We ran HSE06 on Bi3LuPd3Y2 in I-4m2 and found that its calculated band gap is 0.1 eV.
When Zr2N2S in P-3m1 is calculated with diffusion Monte Carlo on cohesion (with LDA's fixed nodes, against r²SCAN), the correction by diffusion Monte Carlo to the cohesive energy is 0.19 eV per atom.
We ran PBE on tetragonal LaOCl in P4/nmm and found that its formation energy is -3.2 eV per atom. Experiment gives it a formation enthalpy of -1014 kJ/mol (powder, average of published experimental values).
We ran HSE06 on BLiO8S2 in C2 and found that its calculated band gap is 8.7 eV.
When Ca2H7La in Imm2 is calculated with r²SCANh, the formation energy is -0.7 eV per atom.
When F3IO3Pb2 in Aem2 is calculated with r²SCAN+rVV10, the density is 6.95 g/cm³, the energy above competing phases is 49 meV/atom and the cohesive energy is 3.68 eV/atom.
When LiScTl in P63/mmc is calculated with r2SCAN, the net magnetic moment is 0.1 μB per atom.
We ran r2SCAN on Nb4Tl2C3 in P-3m1 and found that its formation energy is -0.4 eV per atom.